DFT results

Calculations on HfSnS2Se2 (space group P3m1) with SevenNet-l3i5+D3(BJ) (machine-learned potential) yield a cell volume per atom of 23.9 Å³ per atom.
Experiment gives Al2CdTe4 (I-4) a = 6.011, c = 12.21 Å (defect chalcopyrite, 298 K, structure uncertain) and a density of 5.1 g/cm³ (defect chalcopyrite (uncertain)). With PBE, we obtain for defect chalcopyrite Al$_2$CdTe$_4$ a lattice constant a of 6.284 angstrom, a c of 11.94 angstrom, a crystallographic density D$_x$ of 4.768 g/cm3, an avg. NN distance r$_{NN}$ of 2.691 angstrom, a shortest Cd–X distance (X in the first shell) of 2.874 angstrom and a maximum distance from Cd to its first-shell neighbors of 2.874 angstrom.
Calculations on In2GaAlSe6 (space group R3) with SevenNet-0 (machine-learned potential) (remark: without LO-TO splitting) yield a highest phonon wavenumber at q = 0 (without LO–TO splitting) of 260 cm⁻¹.
Calculations on GeLi$_2$O$_6$Te (space group R3, #146) (biaxial ε$_∥$ = -1%, (11$\bar{2}$0) plane) with PBE (remark: doubtful) yield a hole effective mass (harmonic mean over directions) of 2.013 mₑ and an E(ε) − E(0) of 2.265 meV atom⁻¹.
Calculations on InGaAlSb$_3$ (indium gallium aluminum antimonide) (space group P3m1, #156) with PBE (remark: doubtful) yield an isotropic shear modulus μ (Hill approximation) of 22.31 GPa, a modulus of elasticity (Hill average) of 57.03 GPa, an elastic stiffness coefficient c$_{11}$ of 73.90 GPa, an elastic stiffness coefficient c$_{12}$ of 32.25 GPa, an elastic stiffness coefficient c$_{13}$ of 21.75 GPa and an elastic stiffness coefficient c$_{33}$ of 85.95 GPa.
With r2SCAN, we obtain for K$_3$NaMnCl$_6$ (potassium sodium manganese chloride) (space group R$\bar{3}$c, #167) (↑↓↑↓ spin stacking of (0001) planes) a magnetic moment per atom of 0.00 μ_B/atom.
When unstrained BaO3Ti (P4mm) is measured, the electronic permittivity is 5.8 (from n squared). When unstrained BaO3Ti (phase not stated) is measured, the refractive index is 2.4 (single crystal, at 589 nm, described as isotropic). When unstrained BaO3Ti (tetragonal, P4mm) is measured, the size of the birefringence is 0.073 (single crystal, 293 K, average of four crystals, optically negative). With PBEsol, we obtain for rhombohedral BaO$_3$Ti (biaxial ε$_∥$ = +1.5%, (0001) plane) a minimum optical phonon frequency ω$_{min}$ at the Γ point (imaginary modes negative) of 154.3 cm⁻¹, a direction-averaged optical dielectric constant of 5.797, a long-wavelength index of refraction (isotropic average) of 2.408 and a birefringence n$_∥$ − n$_⊥$ relative to the optic axis of -0.134.
Calculations on GeSb$_2$SeTe$_3$ (space group R3m, #160) with r2SCAN yield a hole effective mass (harmonic mean over directions) of 0.089 mₑ.
Calculations on BaSrHf2O6 (space group P4/mmm) (-1% uniaxial strain parallel to [010]) with r2SCAN yield a cell volume per atom of 14.2 Å³ per atom.
Calculations on C$_2$HfSi (space group R3m, #160) with r2SCAN (remark: doubtful) yield a hole effective mass (harmonic mean over directions) of 1.095 mₑ.
With PET-OMat-S (machine-learned potential), we obtain for A15 GaV$_3$ (+2.25% uniaxial deformation along [001]) an E(ε) − E(0) of -0.114 meV atom⁻¹ and a uniaxial tensile stress (negative in compression) of 0.133 GPa.
Calculations on GaInSSe (space group P3m1, #156) with PBE+D3(BJ) yield a theoretical band gap E$_g$ of 0.54 eV.
When BaO3Ru (Pm-3m) is measured, a = 4.006 Å (powder X-ray diffraction). With PBEsol, we obtain for cubic perovskite BaO$_3$Ru a crystallographic density D$_x$ of 7.594 g/cm3, an avg. NN distance r$_{NN}$ of 2.150 angstrom, a lattice constant a of 3.971 angstrom and a mean distance d$_{avg}$ of the 12 nearest atoms from the Ba site of 2.808 angstrom.
With r²SCAN+rVV10, we obtain for SnHfO3 (space group R-3) a theoretical band gap E$_g$ of 2.41 eV.
Calculations on Au3Cu5Sb8 (space group P-3m1) (-2% biaxial strain in the (0001) plane) with r2SCAN yield a D(E) averaged from about 0.4 eV below to about 0.4 eV above E$_F$ of 0.415 states/eV per atom, an E(ε) − E(0) of 7.400 meV atom⁻¹ and an average in-plane stress (tensile positive) of -2.869 GPa.
With PET-OMat-S (machine-learned potential), we obtain for intermetallic MnCo$_4$Ni$_3$ (space group P$\bar{4}$m2, #115) (biaxial ε$_∥$ = -1.5%, (100) plane) an E(ε) − E(0) of 3.742 meV atom⁻¹ and an average in-plane stress (tensile positive) of -3.764 GPa.
Calculations on Ba$_3$Bi$_2$O$_6$ (barium bismuth oxide) (space group I4/mmm, #139) (using the Ba$_3$In$_2$O$_6$ cell parameters) with MACE-MPA-0 (machine-learned potential) yield an isotropic shear modulus μ (Hill approximation) of 45.89 GPa, a modulus of elasticity (Hill average) of 119.8 GPa, an elastic stiffness coefficient c$_{11}$ of 267.0 GPa, an elastic stiffness coefficient c$_{12}$ of 38.45 GPa, an elastic stiffness coefficient c$_{13}$ of 64.85 GPa and an elastic stiffness coefficient c$_{33}$ of 113.1 GPa.
With PBEsol, we obtain for AuCu3-type In$_3$Sc (space group Pm$\bar{3}$m, #221) a D(E) averaged from about 0.2 eV below to about 0.2 eV above E$_F$ of 0.491 states/eV per atom, an isotropic shear modulus μ (Hill approximation) of 27.09 GPa, a modulus of elasticity (Hill average) of 71.42 GPa, an elastic stiffness coefficient c$_{11}$ of 103.0 GPa, an elastic stiffness coefficient c$_{12}$ of 46.76 GPa and an elastic stiffness coefficient c$_{44}$ of 26.41 GPa.
Calculations on S$_3$SeSnTi (space group P3m1, #156) (+2.4% (0001) biaxial strain, out-of-plane dimension fixed) with LDA yield an E(ε) − E(0) of 12.22 meV atom⁻¹ and an average in-plane stress (tensile positive) of 3.747 GPa.
With LDA, we obtain for NbReS$_2$Se$_2$ (space group P3m1, #156) a magnetic moment per atom of 0.02 μ_B/atom.
Experiment gives ErMn6Sn6 (P6/mmm) a = 5.493, c = 8.97 Å (hexagonal, ferrimagnetic, single crystal, 5 K, single-crystal neutron diffraction). With PBE, we obtain for intermetallic ErMn$_6$Sn$_6$ (space group P6/mmm, #191) a lattice constant a of 5.443 angstrom and a c of 8.972 angstrom.
With PBEsol, we obtain for L12 LaPd3 (space group Pm-3m) (-2% biaxial strain in the (001) plane) (remark: without LO-TO splitting) a highest phonon wavenumber at q = 0 (without LO–TO splitting) of 171 cm⁻¹.
Calculations on HfMn3Fe3SiGe5 (space group P2) (-1.6% biaxial strain in the (100) plane) with PBEsol yield a lattice constant a of 4.961 angstrom, a lattice parameter b of 7.832 angstrom, a c of 4.881 angstrom, a crystallographic density D$_x$ of 9.024 g/cm3, an avg. NN distance r$_{NN}$ of 2.442 angstrom and a shortest Ge–X distance (X in the first shell) of 2.407 angstrom.
With PBEsol, we obtain for As$_2$Pd$_3$Se$_2$ (space group C2/m, #12) (shear strain of +5.4% between the [010] and [001] directions) an avg. NN distance r$_{NN}$ of 2.489 angstrom, a shortest Pd–X distance (X in the first shell) of 2.465 angstrom and a maximum distance from Pd to its first-shell neighbors of 3.210 angstrom.